Task: estimate the r²SCAN+rVV10 result for a neutral Ge vacancy in PbGe3Se4 in Pm (Ge-rich).
Answer: formation energy 0.9 eV

Q: What does r²SCAN give for Ga3 Ir1 Sr1 (001) in I4mm (remark: on the second side of (001), next to Ga and Sr)?
A: The energy of H2's fragments side by side in r2SCAN is -0.53 eV.

Task: estimate the r²SCAN+rVV10 result for Ge3 La1 V1 in P6₃/mmc.
Answer: volume 19 Å³ per atom

Task: estimate the r²SCAN result for hexagonal perovskite Ba₅Nb₄O₁₅.
Answer: calculated least direct gap 3.23 eV
In the lab, Ba5Nb4O15 (P-3m1) shows a smallest direct gap of 3.9 eV (powder, diffuse reflectance).

Q: What does the study of a defect (r²SCAN+rVV10, against HSE06's band edges) give for interstitial F in Cu2CdGeTe2Se2 in C2?
A: The defect's formation energy in mid-gap, under the growth that favours it is 1.04 eV and the interstitial's formation energy in mid-gap, from its element is -2.33 eV.

Task: estimate the r²SCAN result for tetragonal elemental tantalum in P4₂/mnm.
Answer: elongation of the equilibrium shape 1, flatness of the equilibrium shape 1.02, share of the equilibrium shape on its main form of face 27 %, mean surface energy of the equilibrium shape 2.80 J/m², formation energy of a 5 nm particle 0.387 eV per atom and sphericity of the equilibrium shape 0.97
When Ta (phase not stated) is measured, the mean surface energy is 2.5 J/m² (at melting point).

Q: What does HSEsol give for Cd3 Sn1 Te12 Zn8 in P1?
A: The volume is 30 Å³ per atom.

Task: estimate the HSE06 result for Sb2 Se5 Sn2 in Pnma.
Answer: calculated band gap 0.9 eV

Q: What does r²SCAN give for CaIrIn2 in Cmcm?
A: The density is 8.57 g/cm³, the energy above competing phases is -38 meV/atom, the cohesive energy is 4.06 eV/atom and the states at Fermi level is 0.49 per eV per atom.

Q: What does r²SCAN give for Heusler Co₂NbAl?
A: The elongation of the equilibrium shape is 1, the flatness of the equilibrium shape is 1, the mean surface energy of the equilibrium shape is 2.74 J/m², the formation energy of a 5 nm particle is -0.174 eV per atom and the sphericity of the equilibrium shape is 0.94.

Task: estimate the r²SCAN result for cubic nickel monoxide.
Answer: formation energy -1.2 eV per atom
In experiments on it, the formation enthalpy is -57.5 kcal/mol (298 K).

Task: estimate the r²SCAN result for Al3 C3 Dy1 in P6₃/mmc.
Answer: density 5.31 g/cm³ and energy above competing phases -100 meV/atom

Q: What does r²SCAN+U give for O32 V1 Zr15 in P1 (remark: the magnetic order is undecided)?
A: The net magnetic moment is 0.0 μB per atom.

Task: estimate the r²SCAN result for pyrochlore gadolinium hafnate (110).
Answer: surface energy 1.3 J/m²

Task: estimate the r²SCAN result for Cr1 O6 Sc3 in R-3.
Answer: density 4.14 g/cm³, energy above competing phases -6 meV/atom and cohesive energy 6.77 eV/atom

Q: What does r²SCAN give for In2 Pr1 Sn1 (001) in P4/mmm?
A: The surface energy is 0.8 J/m².

Task: estimate the r²SCAN result for Ta3NbW in C2/m.
Answer: volume 18 Å³ per atom

Task: estimate the r²SCAN+U result for the (010) surface of MnPO4 in Pnma (on: cation).
Answer: adsorption energy of NH3 on a metal or metalloid ion -1.25 eV

Task: estimate the r²SCAN result for alpha-zirconium (10-10).
Answer: surface energy 1.8 J/m²
In experiments on Zr (α (hcp), P63/mmc), the mean surface energy is 1.9 J/m².

Task: estimate the DD-r²SCANH with spin-orbit coupling result for RbNaO in P4/nmm.
Answer: excess of the least direct gap over the band gap by DD-r2SCANH 0.13 eV

Task: estimate the r²SCAN+U result for Fe2GeO5 in P-1.
Answer: density 4.95 g/cm³ and energy above competing phases 28 meV/atom

Q: What does r²SCAN give for Au4 K1 Sn6 in Fddd?
A: The net magnetic moment is 0.0 μB per atom.

Task: estimate the r²SCAN+rVV10 result for KLiO in I4/mmm.
Answer: net magnetic moment 0.0 μB per atom

Task: estimate the r²SCAN+rVV10 result for Bi3 In1 S6 in P2₁/m (no spin).
Answer: density 6.12 g/cm³ and cohesive energy 3.39 eV/atom

Q: What does HSE06 with spin-orbit coupling where it matters, over all directions give for Ca3CrN4 in Pmn21?
A: The mean electron effective mass is 2.48 electron masses.

Q: What does RPBE give for Al1 Sb1 Se3 (010) in Cmc2₁?
A: The adsorption energy of H by RPBE is 1.09 eV.

Q: What does r²SCAN+D4 give for the (0001) surface of ikunolite (Bi₄S₃) in R-3m?
A: The surface energy is 0.2 J/m².

Q: What does r²SCAN give for Ge4 La3 Rh4 (103) in Immm?
A: The surface energy is 1.2 J/m².

Q: What does r²SCAN give for Pd1 Sn1 Zr1 (331) in F-43m (remark: may be polar)?
A: The surface energy is 1.9 J/m².

Q: What does r²SCAN+rVV10 give for Pd3 Te4 in R-3m?
A: The formation energy is -0.3 eV per atom.

Task: estimate the r²SCAN+rVV10 result for As2 Be1 K4 (0001) in R-3m.
Answer: surface energy 0.2 J/m²

Task: estimate the HSE06 result for bismuth oxyselenide (Bi₂O₂Se) in I4/mmm.
Answer: calculated least direct gap 2.20 eV and calculated band gap with spin-orbit coupling 0.86 eV